Calculated properties

Cd5S2Se2Te (space group #160) | PET-OMat-S (machine-learned potential) | volume: 29.6 Å³ per atom
Ge3HfO8 (space group #47) | GGA-PBE | volume: 10.6 Å³ per atom
Rh2S3 (rhodium(III) sulfide) (space group #167), P = 3 GPa | MACE-MPA-0 (machine-learned potential) | volume: 16.5 Å³ per atom [experiment: Rh2S3 (Pbcn) at ambient pressure: volume = 15.54 Å³/atom (diffraction)]
gamma-copper(I) bromide (space group #216) | PET-OMAD-S (machine-learned potential) | volume: 21.8 Å³ per atom [experiment: volume = 23.09 Å³/atom (diffraction)]
Co3PdSi4 (space group #146), -2% (10-10) biaxial strain | GFN1-xTB (tight binding) | volume: 12.1 Å³ per atom
As5Ga2In3 (space group #160), +0.8% (11-20) biaxial strain | LDA | volume: 25.7 Å³ per atom
GeN4Si2 (space group #11), -3.6% (001) biaxial strain | GGA-PBEsol | volume: 10.7 Å³ per atom
antiferrodistortive strontium titanate | LDA | volume: 11.5 Å³ per atom [experiment: volume = 11.84 Å³/atom (diffraction)]
L10 GaTi (space group #123) | LDA | volume: 14.6 Å³ per atom
wurtzite HgS (space group P63mc), -3.6% uniaxial strain along [11-20] | BLYP | volume: 28.6 Å³ per atom [experiment: unstrained HgS (F-43m): volume = 25.05 Å³/atom (diffraction)]
AuScSi (space group #187), -1% (0001) biaxial strain | GGA-PBEsol | volume: 17.1 Å³ per atom [experiment: unstrained AuScSi (P-6m2): volume = 17.42 Å³/atom (diffraction)]
AlInP2 (space group #115), +0.8% (001) biaxial strain | GGA-PBE | volume: 23.6 Å³ per atom
Ag8AuIn2Sb (space group #38), -0.8% (001) biaxial strain | GGA-PBE | volume: 19.4 Å³ per atom
MgZnHgTe3 (space group Imm2) | GGA-PBEsol | volume: 31.8 Å³ per atom
NbSe8TaW2 (space group #25), -2.4% (010) biaxial strain | PBE+D3(BJ) | volume: 19.7 Å³ per atom
CaF2 (calcium fluoride) (space group #62) | SevenNet-l3i5+D3(BJ) (machine-learned potential) | volume: 12.5 Å³ per atom [experiment: CaF2 (Fm-3m): volume = 13.59 Å³/atom (diffraction)]
HfO9Pb3Sn2 (space group #65) | r²SCAN | volume: 13.7 Å³ per atom
Ga6NSb5 (space group Cm) | r²SCAN | volume: 25.4 Å³ per atom
Li2NO2P (space group #36), +1% (010) biaxial strain | r²SCAN | volume: 9.6 Å³ per atom
GaO3Sc (space group #161), +2% (0001) biaxial strain | PET-MAD-S 1.6+D3(BJ) (machine-learned potential) | volume: 10.8 Å³ per atom
CoFe (space group #141) | GGA-PBEsol | volume: 10.8 Å³ per atom [experiment: CoFe (Pm-3m): volume = 11.66 Å³/atom (diffraction)]
O6Pb2SnTi (space group #25), P = 2 GPa | MACE-MPA-0 (machine-learned potential) | volume: 13.5 Å³ per atom
B2 NiAl (space group Pm-3m), +1.5% biaxial strain in the (111) plane | PET-MAD-S 1.6 (machine-learned potential) | volume: 12.0 Å³ per atom [experiment: unstrained NiAl (Pm-3m): volume = 11.96 Å³/atom (diffraction)]
AgAuF7Ni2 (space group #74) | PBE+U | volume: 13.6 Å³ per atom